Calculated properties

Ti<sub>2</sub>VNi<sub>3</sub> (R-3m, No. 166)
functional: GGA-PBEsol
V/N: 12.6 Å^3/atom

C<sub>2</sub>H<sub>7</sub>ClN<sub>4</sub>O<sub>4</sub>S (P-1, No. 2)
functional: HSE06+D3
V/N: 10.6 Å^3/atom
experimental value: volume 11.04 Å³/atom (295 K, diffraction)

Mn<sub>3</sub>ZnGe<sub>2</sub> (P6/mmm, No. 191)
functional: DFT-LDA
remark: doubtful
V/N: 13.5 Å^3/atom

AgCu<sub>2</sub>In<sub>5</sub> (Cm, No. 8)
functional: r²SCAN
V/N: 20.6 Å^3/atom

Be<sub>2</sub>Cd<sub>3</sub>SSe<sub>4</sub> (I-4m2, No. 119), (001) in-plane biaxial strain of +1.5%
functional: GGA-PBEsol
V/N: 22.8 Å^3/atom

Cr<sub>7</sub>Ir (P4/mmm, No. 123)
functional: r²SCAN
remark: doubtful
V/N: 13.3 Å^3/atom

Ta<sub>5</sub>W<sub>3</sub> (P4/mmm, No. 123)
functional: GGA-PBEsol
V/N: 16.8 Å^3/atom

Sr<sub>2</sub>NiO<sub>3</sub>Cl (P4/nmm, No. 129)
functional: r²SCAN
V/N: 15.3 Å^3/atom